compound	symmetry	system	functional	remark	result	measured
PdLu	P21/m, #11	-	SOGGA	-	density of states N(E) averaged over approximately E_F ± 0.4 eV 0.579 states/eV per atom	-
AlLa3C	Pm-3m, #221	-	PBEsol	-	density of states N(E) averaged over approximately E_F ± 0.4 eV 0.810 states/eV per atom; Voigt–Reuss–Hill shear modulus 35.38 GPa; Young's modulus E in the Hill approximation 88.63 GPa; second-order elastic constant C11 110.5 GPa; second-order elastic constant C12 34.30 GPa; second-order elastic constant C44 33.68 GPa	-
Pt3Pd3La4Y2	I4/mmm, #139	-	r2SCAN+SOC	-	density of states N(E) averaged over approximately E_F ± 0.4 eV 0.684 states/eV per atom	-
ordered Ti2Sn0.5Ge0.5AsTe2	I-42m, #121	under 3 GPa pressure	HSE06+D3(BJ)	-	density of states N(E) averaged over approximately E_F ± 0.4 eV 0.297 states/eV per atom	-
Pt10RhIr	C2/m, #12	+4.5% equibiaxial strain in (001)	r2SCAN	-	density of states N(E) averaged over approximately E_F ± 0.4 eV 1.473 states/eV per atom; half-trace of the in-plane stress tensor (compression negative) 8.140 GPa	-
WScMgCaO6	Cm, #8	-	LDA	-	density of states N(E) averaged over approximately E_F ± 0.4 eV 0.422 states/eV per atom	-
Cu2Pt3Pd3	Immm, #71	-	PBEsol	-	density of states N(E) averaged over approximately E_F ± 0.4 eV 1.229 states/eV per atom; Voigt–Reuss–Hill shear modulus 67.22 GPa; Young's modulus E in the Hill approximation 183.4 GPa; Γ-point frequency of the computational cell's topmost phonon branch 239.0 1/cm; mixing energy relative to Pt3Cu and Pd3Cu in the P4/mmm structure -18.32 meV per atom; isotropic Poisson ratio (VRH) 0.364	-
InRh	R-3m, #166	-	optB88-vdW	-	density of states N(E) averaged over approximately E_F ± 0.4 eV 0.542 states/eV per atom	-
Fe3V5	Cmmm, #65	-	PBEsol	-	density of states N(E) averaged over approximately E_F ± 0.4 eV 1.234 states/eV per atom; spin polarization near the Fermi level 6.53 %; Γ-point frequency of the computational cell's topmost phonon branch 327.1 1/cm; largest atomic spin magnetic moment 0.182 μB	-
Nb3TiS8	R3m, #160	-	rVV10	-	density of states N(E) averaged over approximately E_F ± 0.4 eV 0.630 states/eV per atom; spin polarization near the Fermi level 9.57 %; Voigt–Reuss–Hill shear modulus 24.26 GPa; Young's modulus E in the Hill approximation 62.42 GPa; second-order elastic constant C11 159.0 GPa; second-order elastic constant C12 53.82 GPa	-
Zn3VNb2Ti6	Cmmm, #65	+2.4% equibiaxial strain in (001)	vdW-DF-cx	-	density of states N(E) averaged over approximately E_F ± 0.4 eV 1.289 states/eV per atom; energy relative to the unstrained structure 8.750 meV per atom; half-trace of the in-plane stress tensor (compression negative) 3.615 GPa	-
Ga3CuIn2O6	C2/m, #12	-	r2SCAN	-	density of states N(E) averaged over approximately E_F ± 0.4 eV 0.205 states/eV per atom; Γ-point frequency of the computational cell's topmost phonon branch 646.8 1/cm; mixing energy relative to CuGaO2 and InGaO2 in the R-3m structure 86.96 meV per atom	-
Y4AlGaSi4	C2/m	-	r2SCAN	-	density of states N(E) averaged over approximately E_F ± 0.4 eV 0.439 states/eV per atom; Γ-point frequency of the computational cell's topmost phonon branch 377.4 1/cm; mixing energy relative to Y2AlSi2 and Y2GaSi2 in the Immm structure 1.492 meV per atom	-
Pd2Nb3Zr5	Amm2, #38	-	HSE06	doubtful: it relaxed to a cell whose proportions differ from the given one's by over 8%	density of states N(E) averaged over approximately E_F ± 0.4 eV 0.728 states/eV per atom; mixing energy relative to Nb4Pd and Zr4Pd in the Fmmm structure 92.94 meV per atom	-
ZnAg2Au	C2/m, #12	-	PBEsol+D3(BJ)	-	density of states N(E) averaged over approximately E_F ± 0.4 eV 0.290 states/eV per atom	-
Ag4CoFePd6	I4/mmm, #139	-	PBEsol+SOC	not the ground state	density of states N(E) averaged over approximately E_F ± 0.4 eV 0.704 states/eV per atom; largest atomic spin magnetic moment 3.118 μB; largest magnitude of the atomic orbital moment μ_L 0.129 μB	-
Ge3As4	I-43d, #220	lattice parameters set to Zr3As4 values	r2SCAN	-	density of states N(E) averaged over approximately E_F ± 0.4 eV 0.305 states/eV per atom	-
ordered Ta0.5Nb0.5Co2Al3	I4/mmm, #139	-0.5% equibiaxial strain in (100)	BEEF-vdW	-	density of states N(E) averaged over approximately E_F ± 0.4 eV 0.537 states/eV per atom; energy relative to the unstrained structure 0.695 meV per atom; half-trace of the in-plane stress tensor (compression negative) -1.504 GPa	-
V2HfC2	Immm, #71	-	LDA	-	density of states N(E) averaged over approximately E_F ± 0.4 eV 0.396 states/eV per atom	-
ScTi	Pmma	-	PBEsol	-	density of states N(E) averaged over approximately E_F ± 0.4 eV 1.427 states/eV per atom; Voigt–Reuss–Hill shear modulus 38.35 GPa; Young's modulus E in the Hill approximation 98.92 GPa; Γ-point frequency of the computational cell's topmost phonon branch 259.5 1/cm; mixing energy relative to Ti and Sc in the P63/mmc structure 79.42 meV per atom; isotropic Poisson ratio (VRH) 0.290	-
BaCa2LaNi	P4/mmm	-	optB86b-vdW	-	density of states N(E) averaged over approximately E_F ± 0.4 eV 0.988 states/eV per atom	-
RuMn3Y2Si4	C222, #21	-	PBEsol	doubtful: it relaxed to a cell whose proportions differ from the given one's by over 8%	density of states N(E) averaged over approximately E_F ± 0.4 eV 0.618 states/eV per atom; spin polarization near the Fermi level -19.08 %; Voigt–Reuss–Hill shear modulus 75.43 GPa; Young's modulus E in the Hill approximation 193.6 GPa; Γ-point frequency of the computational cell's topmost phonon branch 422.8 1/cm; largest atomic spin magnetic moment 2.260 μB	-
TiV5	P2/m	-	PBEsol	-	density of states N(E) averaged over approximately E_F ± 0.4 eV 1.635 states/eV per atom	-
Al3BaSi	I4mm, #107	-	PBEsol	-	density of states N(E) averaged over approximately E_F ± 0.4 eV 0.387 states/eV per atom; Voigt–Reuss–Hill shear modulus 34.87 GPa; Young's modulus E in the Hill approximation 87.54 GPa; second-order elastic constant C11 82.54 GPa; second-order elastic constant C12 38.11 GPa; second-order elastic constant C13 51.49 GPa	-
Zn3CrZr2	R-3m, #166	-	WC	-	density of states N(E) averaged over approximately E_F ± 0.4 eV 0.939 states/eV per atom; largest atomic spin magnetic moment 2.311 μB	-
ordered Zr1.5Ti0.5PSe2	Pm, #6	-	r2SCAN+D3(BJ)	-	density of states N(E) averaged over approximately E_F ± 0.4 eV 0.347 states/eV per atom; Γ-point frequency of the computational cell's topmost phonon branch 384.6 1/cm; mixing energy relative to Ti2PSe2 and Zr2PSe2 in the R-3m structure 15.95 meV per atom	-
Ni10CoMn	C2/m, #12	-	AM05	-	density of states N(E) averaged over approximately E_F ± 0.4 eV 1.323 states/eV per atom; spin polarization near the Fermi level -47.13 %; largest atomic spin magnetic moment 2.986 μB	-
MoNb3S8	R3m, #160	+3% equibiaxial strain in (0001)	GFN1-xTB (tight binding)	-	density of states N(E) averaged over approximately E_F ± 0.4 eV 0.829 states/eV per atom; energy relative to the unstrained structure 14.39 meV per atom; half-trace of the in-plane stress tensor (compression negative) 4.387 GPa	-
Ir5Fe	Cmmm, #65	uniaxial strain ε = -1.2% along [100]	TPSS	-	density of states N(E) averaged over approximately E_F ± 0.4 eV 1.052 states/eV per atom; largest atomic spin magnetic moment 2.606 μB	-
PdScSi	P-6m2, #187	-	PBEsol	-	density of states N(E) averaged over approximately E_F ± 0.4 eV 0.430 states/eV per atom; Voigt–Reuss–Hill shear modulus 63.02 GPa; Young's modulus E in the Hill approximation 163.4 GPa; second-order elastic constant C11 266.0 GPa; second-order elastic constant C12 118.7 GPa; second-order elastic constant C13 88.05 GPa	-
PtMn	P4/mmm	+1.6% uniaxial strain along [001]	rev-vdW-DF2+SOC	doubtful: the run may have ended in a false, metastable or unconverged electronic or spin state	density of states N(E) averaged over approximately E_F ± 0.4 eV 0.614 states/eV per atom; largest atomic spin magnetic moment 3.576 μB	unstrained PtMn (P4/mmm): ordered moment 4.3 μB (powder, for Mn, 295 K, neutron diffraction)
ZrS	P4/nmm, #129	-	HSE06	-	density of states N(E) averaged over approximately E_F ± 0.4 eV 0.422 states/eV per atom	-